Simulation summary

Compound, Space group, System, Theory, Remark, Result, observed
ordered Mg0.5Zn0.5O, "Cm, #8", "substitutional copper impurity at the zinc site (CuZn) (site 3 of 3), 16.7% Cu", PBEsol+U+D3, -, total spin moment per cell 1 Bohr magnetons; largest local spin magnetic moment μ_spin 0.707 Bohr magnetons, -
CsRbPdCl6, "F-43m, #216", "neutral chlorine vacancy (VCl), 36-atom cell, from the pure elements", PBEsol, -, energy of formation 1.16 eV, -
Cu2CdGeTe4, "C2, #5", under +0.75% of biaxial strain in the (110) plane, PBE, -, a-axis lattice constant 8.701 Å; b-axis length 12.50 Å; c lattice constant 6.189 Å, -
ordered Sn0.75Si0.25O2, "C2/m, #12", -, PBE0@PBE, -, calculated widest band gap in the vicinity of the Fermi level 3.496 eV; calculated energy gap between occupied and unoccupied states 3.496 eV, -
hafnia (HfO2), -, "(100) slab, about 9 Å thick, with Ti for the outermost Hf", PBEsol, -, ionisation energy 5.89 eV, -
ordered W0.75Mo0.25O3, "P4, #75", "neutral oxygen vacancy (VO) (site 5 of 6), 32-atom cell", PBEsol, -, maximum host-atom displacement 0.510 Å, -
ferroelectric lithium niobate (11-20) surface, "R3c, #161", 10.3 Å film, PBEsol, -, ionisation energy 6.98 eV, -
W2GeSi3, Cmmm, "Nb substituting for W (next to 10 Si), 1 in 8", PBE, -, electronic DOS in a window of about ±0.4 eV centered on the Fermi energy 0.202 states/eV per atom, -
Sn2STe, Cm, "(010) surface, 8.5 Å film", optB88-vdW, -, ionisation energy 4.75 eV, -
ZrTiSi2, P21/m, -, PBEsol, doubtful: it includes the strain energy of another functional's geometry, formation energy -0.92 eV/atom, -
antimony triselenide (Sb2Se3), "Pnma, #62", "ultrathin sheet, 3 layers", HSE06@PBE, -, calculated bandgap 1.23 eV, bulk Sb2Se3 (Pnma): band gap 1.15 eV
SnS2, -, "neutral Sn-on-S antisite in a sheet, 36-atom cell", PBEsol, doubtful, ionisation energy 5.52 eV, -
ordered InTe0.5Se0.5, "R3m, #160", "ultrathin sheet, 3 layers", r2SCAN+D3(BJ), -, harmonic average of the effective mass of holes over crystal directions 1.134 m_0, -
VWSi4 (010) surface, "Cmmm, #65", 3.9 Å film, r2SCAN+rVV10, doubtful: it includes the strain energy of another functional's geometry, γ_surf 2.65 J/m², -
L12 TiNi3 (111) surface, "Pm-3m, #221", 4.1 Å film, PBEsol, -, E_vac − E_F 4.81 eV, -
indium nitride (InN), -, "(11-20) surface plane, 7.1 Å film", PBE+rVV10L, -, calculated smallest valence-to-conduction band gap at the same k-point 0.652 eV, bulk InN (P63mc): band gap 0.7 eV (approximate)
TaMoS4, "P-6m2, #187", "substitutional arsenic impurity at the sulfur site (AsS) (next to 3 Mo), 1 in 36", LDA, doubtful: it includes the strain energy of another functional's geometry, ΔE_sub 2.03 eV, -
chalcopyrite CuInSe2, I-42d, -, PET-OMAD-S (machine-learned potential), -, arithmetic mean of the Voigt and Reuss shear moduli 19.99 GPa; VRH Young's modulus 53.99 GPa; elastic stiffness c11 74.35 GPa; elastic stiffness c12 52.00 GPa; elastic stiffness c13 53.21 GPa; elastic stiffness c33 76.39 GPa, "shear modulus 21.81 GPa (polycrystal, 295 K, from pulse-echo speeds of sound), Young's modulus 68.8 GPa (chalcopyrite, ultrasound)"
caesium oxide (Cs2O), "R-3m, #166", -, r2SCAN, doubtful: it includes the strain energy of another functional's geometry, formation energy -1.13 eV/atom, "formation enthalpy -82.1 kcal/mol, or -1.19 eV/atom (298 K)"
Ta2ZnS4, "P-3m1, #164", -, LDA, doubtful: it includes the strain energy of another functional's geometry, formation energy -1.05 eV/atom, -
tantalum monosulfide (TaS), "P-6m2, #187", -, PBE, -, formation energy -0.70 eV/atom, -
ordered AlSe0.875S0.125, "Cm, #8", -, HSE06, -, calculated widest band gap in the vicinity of the Fermi level 1.892 eV; calculated energy gap between occupied and unoccupied states 1.892 eV, -
ordered Sc0.8In0.2N, "R-3m, #166", "neutral nitrogen self-interstitial (N(i)), 30-atom cell, from the pure elements", PBEsol, -, energy of formation 3.13 eV, -
NbWMo2Se8, P-6m2, "neutral W-on-Se antisite (site 4 of 4), 36-atom cell", r2SCAN+rVV10, -, electronic DOS in a window of about ±0.4 eV centered on the Fermi energy 0.350 states/eV per atom, -
rock-salt indium arsenide (001) surface, -, 17.3 Å film, LDA (VWN), doubtful: it includes the strain energy of another functional's geometry, γ_surf 0.54 J/m², "InAs (F-43m): surface energy 0.43 J/m² (single crystal, (110) face, indentation)"
BiSbSeTe2, "R3m, #160", "ultrathin sheet, 2 layers", LDA, -, calculated bandgap 0.39 eV, -
W3Mo5N8, P-6m2, "P substituting for N (site 4 of 4), 4.17% P", r2SCAN, -, a-axis lattice constant 2.865 Å; c lattice constant 23.12 Å; mean distance between the dopant and its 6 nearest neighbours 2.313 Å; change in average atomic volume 1.873 %, -
ordered W0.5Mo0.5Se1.5Te0.5, "C2/m, #12", "ultrathin sheet, 2 layers", r2SCAN, -, harmonic average of the effective mass of holes over crystal directions 1.110 m_0, -
rutile-type silica (001) surface, -, 5.4 Å film, PBEsol, -, γ_surf 1.29 J/m², SiO2 (phase not stated): mean surface energy 0.287 J/m²
rock-salt magnesium sulfide, "Fm-3m, #225", "neutral lithium in an interstitial position (Li(i)), 32-atom cell, S-rich", WC, doubtful: it includes the strain energy of another functional's geometry, energy of formation 1.79 eV, -
ordered ZnTe0.5Se0.25S0.25, "P-42m, #111", -, Stillinger-Weber (force field), -, atomic volume 24.9 Å³/atom, -
CaCdGeP2 (11-20) surface, "P63mc, #186", 5.9 Å film, PBEsol, -, mean nearest-neighbour (NN) spacing 2.481 Å; vertical distance between the film's topmost and bottommost nuclei 4.465 Å; shortest interatomic distance 2.322 Å, -